Calculated properties

r2SCAN run on Ca3Zn2Ga in No. 123 finished: cell volume per atom = 24.3 Å³ per atom
PBEsol+SOC run on GdNi2B2C in I4/mmm finished: net spin moment = 1.16 μ_B/atom; vs measured: saturation moment per atom 1.2 μB (single crystal, in a saturating field, 1.5 K, extraction magnetometry)
MGGAC run on Au3Ag2 in No. 12, +1.2% biaxial strain in the (001) plane finished: electronic density of states near the Fermi level (within about 0.2 eV) = 0.247 states/eV per atom
PET-OMAD-S (machine-learned potential) run on RuAl7 in No. 2 finished: G_VRH = 41.47 GPa, polycrystalline Young's modulus (Hill) = 110.0 GPa, VRH Poisson's ratio = 0.326, longitudinal wave velocity of the polycrystalline aggregate = 6.327 km s⁻¹, vt (polycrystal) = 3.218 km s⁻¹, Debye characteristic temperature from elastic data = 435.1 K
r2SCAN run on CsNdO2 in No. 166, at 4 GPa finished: maximum local spin moment = 2.906 μ_B
WC run on Mg2AuAg in No. 225 finished: theoretical E_gap = 0.00 eV
MS2 run on ScInAl2N4 in No. 10, at 2 GPa finished: cell volume per atom = 10.0 Å³ per atom
r2SCAN run on Fr2AgYBr2Cl4 in I4/mmm finished: theoretical lowest direct band-gap energy E_dir = 4.494 eV
HSE06 run on Ta2NbRuN4 in No. 25 finished: theoretical E_gap = 0.00 eV
r2SCAN run on tetragonal rutile VO2 finished: electronic density of states near the Fermi level (within about 0.2 eV) = 0.457 states/eV per atom, near-EF spin polarization = 100 %, maximum local spin moment = 0.960 μ_B
LDA run on Ta2Nb3W in R-3m finished: electronic density of states near the Fermi level (within about 0.2 eV) = 0.453 states/eV per atom
PBEsol run on AgCuZnGeTe4 in No. 82, +1.5% biaxial strain in the (001) plane finished: theoretical E_gap = 0.00 eV
PET-OMat-S+D3(BJ) (machine-learned potential) run on Sn3Pt2S8Se2 in P3m1 finished: G_VRH = 26.75 GPa, polycrystalline Young's modulus (Hill) = 66.57 GPa, single-crystal elastic constant C11 = 147.4 GPa, single-crystal elastic constant C12 = 44.27 GPa, single-crystal elastic constant C13 = 24.48 GPa, single-crystal elastic constant C33 = 30.34 GPa
r2SCAN run on HfNb2Au9 in No. 164, on the lattice of Nb2VAu9 (remark: doubtful: two programs disagree under PBEsol) finished: electronic density of states near the Fermi level (within about 0.4 eV) = 1.305 states/eV per atom
GAM run on MgZnSi in No. 216 finished: frequency of the lowest Γ-point optical mode (negative values denote imaginary frequencies) = 235.0 cm^-1
HSE06 run on Mo2RuIr5Al4 in I4/mmm (remark: doubtful) finished: mixing energy relative to MoIr3Al2 and MoRu3Al2 in the P4/mmm structure = -18.00 meV atom⁻¹
WC run on HfTi2N2 in No. 12 finished: electronic density of states near the Fermi level (within about 0.4 eV) = 0.395 states/eV per atom
MS-B86bl run on SrMg2InAl in No. 107 finished: electronic density of states near the Fermi level (within about 0.2 eV) = 0.534 states/eV per atom
HSE06 run on fluorite-type LuH2 in No. 225, +4.5% shear strain between [001] and [110] (remark: without LO-TO splitting) finished: highest phonon wavenumber at q = 0 (without LO–TO splitting) = 1235 cm^-1; vs measured: unstrained LuH2 (Fm-3m): highest zone-centre phonon 1200 cm⁻¹ (powder, Raman spectroscopy)
r²SCAN0 run on La6Cu2SiGeSe14 in P3, -2.4% uniaxial strain along [1-100] finished: theoretical lowest direct band-gap energy E_dir = 3.413 eV
vdW-DF2 run on B20 NiSi in P213 (remark: without LO-TO splitting) finished: highest phonon wavenumber at q = 0 (without LO–TO splitting) = 312 cm^-1; vs measured: NiSi (Pnma): highest zone-centre phonon 398 cm⁻¹ (film, Raman scattering at room temperature)
PBEsol run on LiCa2AsO in No. 123 finished: single-crystal elastic constant C13 = 30.68 GPa, single-crystal elastic constant C33 = 118.8 GPa, single-crystal elastic constant C44 = 54.13 GPa, VRH Poisson's ratio = 0.183, longitudinal wave velocity of the polycrystalline aggregate = 6.437 km s⁻¹, vt (polycrystal) = 4.011 km s⁻¹
PBEsol run on CrFeCoSi in No. 216 finished: frequency of the lowest Γ-point optical mode (negative values denote imaginary frequencies) = 239.4 cm^-1
WC run on LaPt3 in No. 221 finished: cell volume per atom = 18.3 Å³ per atom; vs measured: volume 16.91 Å³/atom (diffraction)
SCAN+rVV10 run on Sn2AsS in R-3m (remark: doubtful) finished: ⟨vF⟩ = 6.979 10⁵ m/s
SevenNet-0 (machine-learned potential) run on Cu2ZnIn2Se2S3 in Cm finished: bulk elastic modulus = 54 GPa
HSE06+D3 run on ZrS2 in No. 186, +2% uniaxial strain along [11-20] finished: theoretical lowest direct band-gap energy E_dir = 2.415 eV, strain energy = 3.514 meV atom⁻¹, uniaxial normal stress (compression negative) = 2.459 GPa
r2SCAN run on Ga3AlN3As in No. 156 finished: cell volume per atom = 13.5 Å³ per atom
MS1 run on CdZnSn in No. 186 finished: electronic density of states near the Fermi level (within about 0.2 eV) = 0.367 states/eV per atom
HSE06 run on Rb2Ga2SiGe in P-6m2, +3% biaxial strain in the (0001) plane, other dimensions held (remark: without LO-TO splitting) finished: highest phonon wavenumber at q = 0 (without LO–TO splitting) = 316 cm^-1
PET-MAD-S 1.6 (machine-learned potential) run on LaCu4In2 in No. 139 (remark: without LO-TO splitting) finished: highest phonon wavenumber at q = 0 (without LO–TO splitting) = 242 cm^-1
r2SCAN run on YCrO3 in R-3c (remark: not the ground state) finished: maximum local spin moment = 2.372 μ_B; vs measured: YCrO3 (Pnma): ordered moment 2.96 μB (for Cr, 4.2 K)